compound & symmetry & system & method & remark & result & measured \\
\hline
tetragonal Ag$_3$NaBr$_3$I & #123 & - & r2SCAN & - & hole conductivity effective mass (directional harmonic mean) 0.464 m_0; highest Γ-point phonon frequency of the simulation cell 196.7 cm⁻¹ & - \\
hexagonal ErHBr$_2$ & #194 & - & rev-vdW-DF2+U+SOC & - & largest on-site spin moment 2.794 μB; max. abs. orbital moment on a single atom 2.138 μB & - \\
orthorhombic MnSr$_2$O$_3$ & #71 & on the lattice of Sr2CuO3 & r2SCAN & - & DOS near E$_F$ (about ±0.2 eV) 0.101 states/eV per atom; spin polarization ratio near the Fermi energy 5.81 %; largest on-site spin moment 3.218 μB & - \\
triclinic HgAg$_2$GeS$_2$TeSe & #1 & on the lattice of Ag2HgSnS2TeSe & r2SCAN & doubtful: the gap is so narrow that the bands may be crossed or inverted & calculated lowest direct bandgap 0.125 eV & - \\
trigonal Al$_2$GaIn$_3$N$_6$ & #156 & +1.2% biaxial strain in the (0001) plane & r2SCAN & - & wavenumber of the lowest-lying optical phonon at the Brillouin zone centre (negative if imaginary) 56.45 cm⁻¹ & - \\
orthorhombic CO$_2$ & #62 & at 3 GPa & HSE06+D3 & - & calculated lowest direct bandgap 8.689 eV & - \\
rock-salt InAs & Fm-3m & -1.5% uniaxial strain along [110] & PBEsol & - & average volume per atom 22.4 A^3/atom & unstrained InAs (F-43m): volume = 27.79 Å³/atom (diffraction) \\
KAg3TiSe4 & P-43m & - & GAM & - & C$_{44}$ 2.86 GPa; Hill-averaged Poisson ratio 0.401 & - \\
Ti4ZnInO2 & P-6m2 & - & PBEsol+DMFT & - & calculated electronic band gap 0.00 eV & - \\
rhombohedral InSc$_3$Cd$_2$O$_8$ & #166 & -2.4% biaxial strain in the (0001) plane & PBEsol & - & total energy per atom referenced to zero strain 12.64 meV per atom; average in-plane stress (σ$_{xx}$ + σ$_{yy}$)/2 (tensile > 0) -6.570 GPa & - \\
monoclinic SnZnBa & #12 & - & PBEsol & - & B$_0$ 38 GPa & - \\
cubic SnMoNb$_6$ & #200 & - & HSE06 & - & calculated electronic band gap 0.00 eV & - \\
rhombohedral CrZnF$_6$ & #148 & - & SevenNet-0 (machine-learned potential) & - & wavenumber of the lowest-lying optical phonon at the Brillouin zone centre (negative if imaginary) 65.37 cm⁻¹ & - \\
trigonal Al$_7$Ag$_2$ & #162 & - & EAM (force field) & - & average volume per atom 16.7 A^3/atom & - \\
Zn2BeSTeSe & C2, no. 5 & - & vdW-DF3-opt1 & - & conduction-band effective mass 0.16 m_0 & - \\
cubic ordered BaTa$_{0.5}$Nb$_{0.5}$O$_3$ & #225 & - & TPSS & - & DOS near E$_F$ (about ±0.4 eV) 0.266 states/eV per atom & - \\
tetragonal ZnCaBa & #107 & - & rMS-RPBEl & - & DOS near E$_F$ (about ±0.2 eV) 0.980 states/eV per atom; average electron speed at the Fermi level 3.538 10⁵ m/s & - \\
monoclinic ordered In$_2$S$_{0.5}$Se$_{0.5}$ & #12 & - & rVV10 & - & average volume per atom 28.7 A^3/atom & - \\
monoclinic ordered Mg$_{0.5}$Zn$_{0.5}$PbBr$_4$ & #12 & -1.5% uniaxial strain along [010] & HSE06+D3(BJ) & - & calculated lowest direct bandgap 3.823 eV; total energy per atom referenced to zero strain 0.825 meV per atom; uniaxial stress (+ tensile, − compressive) -0.609 GPa & - \\
rhombohedral Cu$_2$MgSr & #160 & on the lattice of SrMgZn2 & HSEsol & - & DOS near E$_F$ (about ±0.2 eV) 0.414 states/eV per atom; average electron speed at the Fermi level 7.538 10⁵ m/s & - \\
trigonal ZnSnS$_2$ & #156 & - & AFQMC & - & atomization energy per atom 3.376 eV per atom & - \\
rhombohedral Pd$_3$B$_2$ & #167 & - & PBEsol & - & E$_{form}$ -0.19 eV per atom & - \\
tetragonal Ga$_2$CoSe$_4$ & #121 & -1.5% biaxial strain in the (001) plane & LDA & doubtful: the gap is so narrow that the bands may be crossed or inverted & calculated electronic band gap 0.12 eV & - \\
In2IBr & P-1 & - & rVV10 & - & B$_0$ 13 GPa & - \\
hexagonal AgRbSe & #194 & - & r2SCAN+D3(BJ) & - & calculated lowest direct bandgap 0.494 eV & - \\
BaSnTeO6 & P-6c2 & on the lattice of BaGeTeO6 & evGW0@r2SCAN & - & calculated lowest direct bandgap 6.438 eV & - \\
rhombohedral Pb$_3$MgSe$_3$Te & #160 & on the lattice of CdPb3Se3Te & DD-RSH-CAM & - & calculated electronic band gap 1.76 eV & - \\
TaAl & Immm & - & optB88-vdW & - & DOS near E$_F$ (about ±0.2 eV) 0.691 states/eV per atom; average electron speed at the Fermi level 4.601 10⁵ m/s & - \\
cubic ordered InAs$_{0.25}$P$_{0.75}$ & #221 & +2% uniaxial strain along [110], other dimensions held & r2SCAN+D3(BJ) & - & DOS near E$_F$ (about ±0.2 eV) 0.572 states/eV per atom & - \\
tetragonal Ru$_5$TaSi$_4$ & #123 & at 2 GPa & HSE06 & without LO-TO splitting & top zone-centre optical mode 473 cm⁻¹ & - \\
monoclinic ordered CuAlSe$_{0.5}$S$_{0.5}$Te & #5 & -1.5% uniaxial strain along [010] & PBEsol & without LO-TO splitting & top zone-centre optical mode 381 cm⁻¹ & - \\
Ba2IrZnO6 & Fm-3m & - & MS-B86bl & not the ground state & E$_{form}$ -1.62 eV per atom & - \\